DFT results

HSE06 gives Np1 Pd2 Si2 (space group I4/mmm, no. 139) (+2.4% isotropic strain within the (110) plane) (remark: not the ground state) a magnetic moment of 0.9 Bohr magnetons per atom.
HSE06 gives L10 CoPt (space group P4/mmm) a magnetic moment of 1.2 Bohr magnetons per atom. When it is measured, the net moment is 1.2 μB/atom.
HSE06 gives Cr1 O6 S1 (space group P4/mmm, no. 123) a magnetic moment of 0.3 Bohr magnetons per atom.
PBEsol predicts that C1 Cr5 Ge3 (space group P6$_3$/mcm, no. 193) (ε_[0001] = -1.2%, uniaxial) has a magnetic moment of 0.3 Bohr magnetons per atom.